With DD-r²SCANH, we obtain for Ga₂AlPAs₂ (space group I4̄m2, No. 119) ((001) biaxial strain, ε∥ = +1.6%, ε⊥ = 0) a calculated band gap of 1.91 eV. Calculations on D022 TaNi₃ (space group I4/mmm, No. 139) with HSE yield a density of states within about 0.2 eV of the Fermi level of 0.262 states/eV per atom and a mean Fermi velocity of 6.326 10⁵ m/s. Calculations on BaPb2O3 (space group C2/c) with BEEF-vdW yield a volume of 23.0 Å³ per atom. Calculations on Zr₃Te (space group P4/mmm, No. 123) with r²SCAN+rVV10 yield a volume of 25.2 Å³ per atom. Calculations on CdSiGeO₅ (space group C2/c, No. 15) with GGA-PBEsol (remark: without LO-TO splitting) yield a highest zone-center phonon frequency of 893 cm⁻¹. With PBEsol+DMFT, we obtain for NbCoGa₂ (space group P4/mmm, No. 123) a largest lasting moment of a d shell in the paramagnet of 0.322 μB, a largest instantaneous moment of a d shell of 1.706 μB and a mass enhancement of the quasiparticles of 1.505. With MACE-MPA-0 (machine-learned potential), we obtain for Ag2HgGeTe4 (space group I-4) (+1.5% biaxial strain in the (001) plane, other dimensions held) an energy relative to the unstrained cell of 3.328 meV/atom and a mean in-plane stress, positive in tension of 1.024 GPa. Calculations on CSi₃ (space group P3̄m1, No. 164) with LDA yield a density of states within about 0.2 eV of the Fermi level of 0.192 states/eV per atom. Calculations on CsCl-type ScCu with GGA-PBEsol yield a volume of 16.6 Å³ per atom. Experiment gives ScCu (Pm-3m) a volume of 17.26 Å³/atom (diffraction). With PET-MAD-S 1.6 (machine-learned potential), we obtain for TaNb₂C₂ (space group Immm, No. 71) (remark: without LO-TO splitting) a highest zone-center phonon frequency of 646 cm⁻¹. With GGA-PBEsol, we obtain for Rb₂PdF₅ (space group P4/mmm, No. 123) (under biaxial strain of -2.4% in the (100) plane) (remark: without LO-TO splitting) a highest zone-center phonon frequency of 590 cm⁻¹. With PET-OMat-S (machine-learned potential), we obtain for Ti₂NiAg (space group P4mm, No. 99) a lowest optical phonon at the zone centre (negative if imaginary) of 132.2 cm⁻¹. With LDA, we obtain for FeCo₂Ni₅ (space group P2/m, No. 10) a net magnetic moment of 1.10 μB per atom. With rVV10, we obtain for SnPtS₂Se₂ (space group C2/m, No. 12) a lowest optical phonon at the zone centre (negative if imaginary) of 78.37 cm⁻¹. Calculations on Mg4IrAgGe2 (space group P-6m2) with optB88-vdW yield a formation energy of -0.27 eV per atom. With r²SCAN+D4, we obtain for Sr₂Bi₂O₇ (space group Imma, No. 74) ((010) biaxial strain, ε∥ = +1%, ε⊥ = 0) a calculated band gap of 0.76 eV. With PET-OMat-S (machine-learned potential), we obtain for NbTaAl10 (space group P312) a bulk modulus of 107 GPa. With HSE, we obtain for NiAuCu2Sn8 (space group I4/mmm) a density of states within about 0.4 eV of the Fermi level of 0.364 states/eV per atom. Calculations on hcp Ru (+1% axial strain in the [11̄00] direction) with PET-MAD-S 1.6 (machine-learned potential) yield a volume of 13.6 Å³ per atom. Experimentally, unstrained Ru (P63/mmc) has a volume of 13.55 Å³/atom (diffraction). Calculations on Mg₂ZnSe₂Te (space group I4̄m2, No. 119) with GGA-PBEsol yield an elastic Debye temperature of 217.8 K. With GGA-PBEsol, we obtain for ZnSn4Se5 (space group I4) a density of 6.168 g/cm³, a mean distance to the nearest neighbour of 2.714 Å, a lattice constant a of 9.181 Å, a lattice constant c of 5.973 Å and a mean distance from the Zn site to its 6 nearest neighbours of 2.780 Å. With r²SCAN+SOC, we obtain for MnP-type PdSi a volume of 14.8 Å³ per atom. Measurements on it find a volume of 14.65 Å³/atom (diffraction). With HSE, we obtain for LaCo₂SbAs (space group Fmm2, No. 42) (remark: doubtful) a volume of 20.5 Å³ per atom. With HSE, we obtain for RuSi4P4 (space group P1) a formation energy of -0.46 eV per atom.